Calculated properties

Sc$_6$As$_5$Se (C2/m, monoclinic)
functional: HSE06
mean atomic volume: 20.4 A^3/atom

Nb$_3$FeNi (Fmmm, orthorhombic)
functional: r²SCAN
mean atomic volume: 15.6 A^3/atom

ZnSnO$_3$ (zinc tin trioxide) (C2, monoclinic)
functional: rigid-ion Morse (force field)
mean atomic volume: 16.6 A^3/atom

OsInO4 (P21/c)
functional: MACE-MPA-0 (machine-learned potential)
mean atomic volume: 12.2 A^3/atom

PdCrO4 (Cmmm)
functional: r²SCAN
mean atomic volume: 10.1 A^3/atom

CdTiN$_2$ (Pna2$_1$, orthorhombic)
functional: PET-OMat-S+D3(BJ) (machine-learned potential)
mean atomic volume: 13.9 A^3/atom

PtCo$_2$NiGe$_4$ (Pm, monoclinic)
functional: PET-OMat-S (machine-learned potential)
mean atomic volume: 14.3 A^3/atom

ScAlO3 perovskite (Pnma)
functional: r2SCAN+D3(BJ)-ATM
mean atomic volume: 9.2 A^3/atom
measured: volume = 9.30 Å³/atom (283 K, diffraction)

RbCaF3 (P4/mbm)
functional: PET-MAD-S 1.6 (machine-learned potential)
mean atomic volume: 17.5 A^3/atom
measured: RbCaF3 (Pm-3m): volume = 17.56 Å³/atom (diffraction)

Mg$_2$C$_3$ (dimagnesium tricarbide) (Pnnm, orthorhombic)
functional: HSE06
mean atomic volume: 12.5 A^3/atom

Li2SrCaMg2Si2N6 (C2)
functional: r2SCAN-L
mean atomic volume: 12.0 A^3/atom

CdSnAsSb (I2$_1$2$_1$2$_1$, orthorhombic)
functional: PBEsol
mean atomic volume: 31.0 A^3/atom

LaTlSSe (R3m, rhombohedral)
functional: PBEsol
mean atomic volume: 29.4 A^3/atom

LiSbS (P21/m)
functional: r²SCAN
mean atomic volume: 23.5 A^3/atom

Cd4ZnSe2S3 (P1)
functional: r²SCAN
mean atomic volume: 25.4 A^3/atom

Ti4VGa3 (I4/mcm)
functional: PBEsol
mean atomic volume: 15.3 A^3/atom

Y$_2$ScIrGa$_3$SnGe (Pm, monoclinic)
functional: r²SCAN
mean atomic volume: 19.9 A^3/atom

Ti2PtAgAl2 (P-6m2)
functional: PBEsol
mean atomic volume: 15.5 A^3/atom

CuAu$_3$In$_5$Sn$_3$ (Cm, monoclinic)
functional: PBEsol
mean atomic volume: 23.1 A^3/atom

MgSc$_5$Cu$_3$Ni$_3$ (Imm2, orthorhombic)
functional: r²SCAN
mean atomic volume: 16.0 A^3/atom

Ba$_2$BiSbO$_6$ (C2/m, monoclinic)
functional: r²SCAN
mean atomic volume: 15.7 A^3/atom
measured: volume = 15.54 Å³/atom (diffraction)

InBPSb (P3m1)
functional: r²SCAN
mean atomic volume: 21.9 A^3/atom

CaPtGe (P2$_1$3, cubic)
functional: PBEsol
mean atomic volume: 22.1 A^3/atom
measured: CaPtGe (Pnma): volume = 19.59 Å³/atom (diffraction)

Heusler TiNi2Ga (Fm-3m)
functional: r²SCAN
mean atomic volume: 12.4 A^3/atom
measured: volume = 12.71 Å³/atom (diffraction)